Computed values

Na2Ba3Sc2O5Se2 (I4/mmm); DFT (r2SCAN); volume: 19 Å3/atom
carborundum (Pnnm, no. 58); DFT (r2SCAN); volume: 10 Å3/atom; vs experimental value: SiC (R3m): volume 10.33 Å³/atom (diffraction)
Pt5Ga (P63/mcm, no. 193); DFT (r2SCAN); volume: 15 Å3/atom
yttrium monoaluminate (Pnma, no. 62); DFT (LDA); volume: 10 Å3/atom; vs experimental value: YAlO3 (P63/mmc): volume 12.34 Å³/atom (diffraction)
hexagonal close-packed metallic rhodium; DFT (PBE); volume: 14 Å3/atom; vs experimental value: Rh (Fm-3m): volume 13.75 Å³/atom (diffraction)
Pb2HfO6 (P42/mnm, no. 136); HSE06+D3; volume: 13 Å3/atom
NaMgVO4 (R-3, no. 148); DFT (r2SCAN); volume: 14 Å3/atom
MgRh3Te6 (Pc, no. 7); DFT (r2SCAN); volume: 24 Å3/atom
Sr3AlO4F (I4/mcm, no. 140); r²SCAN+rVV10; volume: 14 Å3/atom
LiSb3O8 (Cmmm, no. 65); r²SCAN+rVV10; volume: 11 Å3/atom; vs experimental value: LiSb3O8 (P21/c): volume 11.20 Å³/atom (diffraction)
BaAu2Te2 (P-3m1); r²SCAN+rVV10; volume: 31 Å3/atom
SrMgGeO4 (Pnma, no. 62); DFT (r2SCAN); volume: 14 Å3/atom
BaRu3C (Pm-3m, no. 221); DFT (r2SCAN); volume: 15 Å3/atom
InAlO3 (C2/m, no. 12); DFT (r2SCAN); volume: 12 Å3/atom
BaGa2O4 (P6322); DFT (r2SCAN); volume: 16 Å3/atom
LiSn2N3 (Cmc21, no. 36); DFT (r2SCAN); volume: 14 Å3/atom
LuBe2B2C (I4/mmm, no. 139); DFT (r2SCAN); volume: 10 Å3/atom
zirconium monosulfide (P4/nmm, no. 129); DFT (PBE); volume: 18 Å3/atom; vs experimental value: volume 19.88 Å³/atom (diffraction)
SrAlO(BO3) (Pccn, no. 56); DFT (r2SCAN); volume: 13 Å3/atom
TbPtP (P-6m2, no. 187); DFT (PBEsol); volume: 19 Å3/atom
β-gallium monosulfide (P63/mmc, no. 194); r²SCAN+rVV10; volume: 22 Å3/atom; vs experimental value: volume 21.57 Å³/atom (diffraction)
RbBiSc2O6 (R-3, no. 148); DFT (r2SCAN); volume: 18 Å3/atom
NaLaPo2 (R-3m, no. 166); r²SCAN+rVV10; volume: 36 Å3/atom
Sn2OS (P4/nmm, no. 129); HSE06+D3; volume: 21 Å3/atom